Calculated properties

Q: What does GGA-PBEsol give for BaLa₄N₄Se₄Sr₃ (space group P1)?
A: The ΔE_mix vs. Pca21 BaLaNSe and Pca21 SrLaNSe is 10.87 meV per atom.

Task: estimate the GGA-PBEsol result for the AlNiTi₂ (100) surface (space group I4/mmm) (8.2 Å thick).
Answer: work function 4.18 eV

Task: estimate the HSE result for Fe₅GaP (space group P4/mmm).
Answer: electronic DOS in a window of about ±0.4 eV centered on the Fermi energy 0.351 states/eV per atom, spin polarization near EF -8.52 % and largest local spin magnetic moment μ_spin 2.801 μB

Task: estimate the PET-OMat-S (machine-learned potential) result for the (101) surface of Y5Sc4Rh4 (space group I4/m) (11.8 Å film).
Answer: E_surf 0.91 J/m^2

Q: What does WC give for BaCr₂O₈Pb (space group I4̄) (remark: doubtful: it includes the strain energy of another functional's geometry)?
A: The ΔE_mix vs. I41/a BaCrO₄ and I41/a PbCrO₄ is 6.819 meV per atom.

Task: estimate the GGA-PBEsol result for Co₅V₃ (space group Cmmm).
Answer: electronic DOS in a window of about ±0.4 eV centered on the Fermi energy 1.146 states/eV per atom, spin polarization near EF 0.40 % and largest local spin magnetic moment μ_spin 0.044 μB

Task: estimate the GGA-PBEsol result for Bi substituting for Sb (site 3 of 4) in HgGa4Sb4Te (space group R3m) (1 in 16).
Answer: ΔE_sub 0.38 eV

Q: What does HISS give for scheelite erbium orthovanadate?
A: The net magnetization is 0.50 μ_B/atom.

Q: What does GGA-PBEsol give for a neutral Ag-on-In antisite (site 1 of 2) in Au12AgIn3 (space group Amm2) (32-atom cell, from the pure elements)?
A: The formation enthalpy is 0.41 eV.

Q: What does r²SCAN give for Au₃GeSb (space group P1̄) (remark: doubtful)?
A: The incompressibility is 80 GPa.

Task: estimate the HSE result for Al₃Cu₄GaTe₈ (space group C2) (remark: doubtful: it includes the strain energy of another functional's geometry).
Answer: ΔE_mix vs. I4̄2d CuGaTe₂ and I4̄2d CuAlTe₂ 0.263 meV per atom

Q: What does r2SCAN+SOC give for Ge at the Sb position in Pd₇Sb₂Sn (space group Fmmm) (on 1 of 6 sublattice sites)?
A: The electronic DOS in a window of about ±0.4 eV centered on the Fermi energy is 0.334 states/eV per atom.

Task: estimate the GAM result for a 2D form of Cl₂HgO₂Pb₂ (space group C2/m) (1 monolayer).
Answer: conduction band minimum below the vacuum level 2.93 eV

Q: What does HISS give for a (001) slab of BiLaO₄ (thickness t ≈ 10 Å (ordered-cell indices))?
A: The calculated minimum direct band gap is 2.622 eV.

Task: estimate the HSE result for CrLiSe₂ (space group P3̄m1).
Answer: lattice constant a 3.682 angstrom, c-axis lattice parameter 6.255 angstrom, density ρ 4.905 g/cm3, nearest-neighbor distance averaged over all atoms 2.595 angstrom and minimum interatomic distance 2.548 angstrom
Measurements on it find a = 3.654, c = 6.289 Å (300 K, neutron powder diffraction).

Task: estimate the GGA-PBEsol result for a neutral Ca-site vacancy in CaIn₆Sn (space group P4/mmm) (32-atom supercell, elemental reference states).
Answer: formation enthalpy 1.84 eV